{"formula": "NbWCN", "sg": "P3m1, trigonal", "case": "(11-20) surface, 4.4 Å thick", "xc": "DFT-r2SCAN", "surface energy [J/m²]": 3.49}
{"formula": "rock-salt InN", "sg": "Fm-3m", "xc": "r2SCAN+D3(BJ)", "volume [Å³ per atom]": 12.5, "measured": "InN (P63mc): volume 15.39 Å³/atom (diffraction)"}
{"formula": "Mg2CdHgTe4", "sg": "Cm, monoclinic", "xc": "HSE06@PBE", "calculated band gap [eV]": 1.61}
{"formula": "HfSeTe", "sg": "P3m1, trigonal", "xc": "vdW-DF-C09", "density of states within about 0.2 eV of the Fermi level [states/eV per atom]": 0.205, "mean Fermi velocity [10⁵ m/s]": 4.145}
{"formula": "silicon (Si)", "sg": "C2/m, monoclinic", "case": "(100) surface, slab thickness 10.4 Å, H-passivated", "xc": "HSE06@PBE", "calculated band gap [eV]": 1.76, "measured": "bulk Si (phase not stated): band gap 1.12 eV (near room temperature)"}
{"formula": "MgCdSSe", "sg": "P3m1", "case": "(11-20) surface, 4.2 Å film", "xc": "MACE-MPA-0 (machine-learned potential)", "surface energy [J/m²]": 0.30}
{"formula": "TaW2N3", "sg": "R32, rhombohedral", "xc": "WC", "density of states within about 0.4 eV of the Fermi level [states/eV per atom]": 0.440}
{"formula": "bcc Fe", "sg": "Im-3m", "case": "(110) surface, 5.9 Å film", "xc": "MEAM (force field)", "surface energy [J/m²]": 2.35, "measured": "Fe (Im-3m): mean surface energy 2 J/m²"}
{"formula": "SnSi3O8", "sg": "Immm", "xc": "rigid-ion Morse (force field)", "volume [Å³ per atom]": 9.3}
{"formula": "In6Te3SeS2", "case": "2D sheet", "xc": "DFT-r2SCAN", "remark": "doubtful", "ionization potential [eV]": 5.88}
{"formula": "α-gallium oxide", "xc": "HSE06@PBE", "calculated band gap [eV]": 4.42, "measured": "band gap 5.1 eV (α, corundum)"}
{"formula": "Sn2S3Te", "sg": "Imm2", "xc": "DFT-PBE", "volume [Å³ per atom]": 27.0}
{"formula": "FeCo2Ni2", "sg": "C2/m, monoclinic", "xc": "MEAM (force field)", "shear modulus (Hill average) [GPa]": 80.11, "Young's modulus (Hill average) [GPa]": 212.4, "Poisson's ratio (Hill average)": 0.326, "longitudinal speed of sound in a polycrystal [km/s]": 5.998, "transverse speed of sound in a polycrystal [km/s]": 3.049, "elastic Debye temperature [K]": 454.4}
{"formula": "HfTi2NbN4", "sg": "C2/m, monoclinic", "xc": "PET-OMat-S (machine-learned potential)", "lowest optical phonon at the zone centre (negative if imaginary) [cm⁻¹]": 87.70}
{"formula": "BiSbTe3", "case": "neutral V_Sb center in a sheet, supercell of 20 atoms", "xc": "DFT-HSE06", "calculated gap between filled and empty levels [eV]": 0.000}
{"formula": "Sn3SSe5", "sg": "P31m, trigonal", "case": "2D sheet, 2-layer", "xc": "rev-vdW-DF2", "calculated smallest direct gap [eV]": 0.755, "measured": "bulk Sn3SSe5 (alloy, P-3m1): optical gap 1.41 eV (300 K, piezoreflectance)"}